Simulation summary

- Pd3Cu7 (C2/m), -1.2% uniaxial strain along [001]: MACE-MPA-0 (machine-learned potential) average volume per atom 13.1 Å³/atom
- FeCo$_7$ (Fm$\bar{3}$m, no. 225), -2% biaxial strain parallel to (001): CHGNet 0.3.0 (machine-learned potential) average volume per atom 10.7 Å³/atom
- BaSr2Zn3O6 (C2): rigid-ion Morse (force field) average volume per atom 15.9 Å³/atom
- LaYMnRh$_2$ (Pmmn, no. 59): DFT-r2SCAN average volume per atom 21.3 Å³/atom
- CuAlF$_6$ (P$\bar{3}$, no. 147): SevenNet-l3i5 (machine-learned potential) average volume per atom 11.9 Å³/atom
- Y$_2$Pt$_4$In$_3$ (P$\bar{3}$m1, no. 164): DFT-PBEsol (remark: doubtful: it relaxed to a cell whose proportions differ from the given one's by over 8%) average volume per atom 19.5 Å³/atom
- TmZnSn (P6$_3$/mmc, no. 194): MACE-MPA-0 (machine-learned potential) average volume per atom 22.2 Å³/atom
- spinel cadmium indate (Fd$\bar{3}$m, no. 227), P = 4 GPa: SevenNet-l3i5 (machine-learned potential) average volume per atom 14.1 Å³/atom [experimental value: CdIn2O4 (Fd-3m) at ambient pressure: volume 13.75 Å³/atom (diffraction)]